When GaSb (F-43m) is measured, the hardness is 450 kgf/mm² (zincblende), the longitudinal speed of sound is 4.26 km/s (298 K), the transverse speed of sound is 2.52 km/s and the Debye temperature is 266.1 K (zincblende, from elastic constants, referred to 0 K).
Task: estimate the DFT-PBE result for gallium(III) antimonide.
Answer: hardness (Vickers, empirical estimate) 4.294 GPa, polycrystalline longitudinal elastic wave velocity v_l 3.949 km/s, shear sound speed (polycrystalline) 2.317 km/s and Debye temperature Θ_D from the average sound velocity 246.1 K

In the lab, Si (Fd-3m) shows a Vickers hardness of 12 GPa, a longitudinal speed of sound of 8429 m/s, a transverse speed of sound of 5.34 km/s and a Debye temperature of 645 K (cubic, single crystal).
Task: estimate the GFN1-xTB (tight binding) result for elemental silicon.
Answer: hardness (Vickers, empirical estimate) 7.093 GPa, polycrystalline longitudinal elastic wave velocity v_l 8.314 km/s, shear sound speed (polycrystalline) 4.706 km/s and Debye temperature Θ_D from the average sound velocity 556.2 K

In experiments on InSb (F-43m), the microindentation hardness is 225 kgf/mm², or 2.21 GPa (zinc blende, 20 g load, PMT-3 microhardness tester), the longitudinal speed of sound is 3.59 km/s (293 K), the transverse speed of sound is 1.91 km/s (293 K) and the Debye temperature is 202.5 K (zincblende, from elastic constants, referred to 0 K).
Task: estimate the DFT-r2SCAN result for indium monoantimonide.
Answer: hardness (Vickers, empirical estimate) 3.370 GPa, polycrystalline longitudinal elastic wave velocity v_l 3.607 km/s, shear sound speed (polycrystalline) 2.000 km/s and Debye temperature Θ_D from the average sound velocity 202.4 K

In experiments on Ge (Fd-3m), the Knoop hardness is 780 kgf/mm² (diamond, 300 K), the longitudinal speed of sound is 5400 m/s, the transverse speed of sound is 3.1 km/s (293 K) and the Debye temperature is 374 K (diamond, 300 K).
Task: estimate the DFT-PBE result for germanium.
Answer: hardness (Vickers, empirical estimate) 6.759 GPa, polycrystalline longitudinal elastic wave velocity v_l 4.859 km/s, shear sound speed (polycrystalline) 2.977 km/s and Debye temperature Θ_D from the average sound velocity 339.8 K

In experiments on GaAs (F-43m), the Knoop hardness is 750 kgf/mm² (300 K), the longitudinal speed of sound is 5.24 km/s, the transverse speed of sound is 3.35 km/s (300 K) and the Debye temperature is 344 K (0 K).
Q: What does SevenNet-0 (machine-learned potential) give for gallium monoarsenide?
A: The hardness (Vickers, empirical estimate) is 3.988 GPa, the polycrystalline longitudinal elastic wave velocity v_l is 4.305 km/s, the shear sound speed (polycrystalline) is 2.287 km/s and the Debye temperature Θ_D from the average sound velocity is 264.6 K.

As measured, GaP (F-43m) has a Knoop hardness of 964 kgf/mm² (zincblende), a longitudinal speed of sound of 6.32 km/s (298 K), a transverse speed of sound of 3.75 km/s and a Debye temperature of 446 K (300 K).
Q: What does PET-OMAD-S (machine-learned potential) give for gallium monophosphide?
A: The hardness (Vickers, empirical estimate) is 6.793 GPa, the polycrystalline longitudinal elastic wave velocity v_l is 5.769 km/s, the shear sound speed (polycrystalline) is 3.289 km/s and the Debye temperature Θ_D from the average sound velocity is 400.2 K.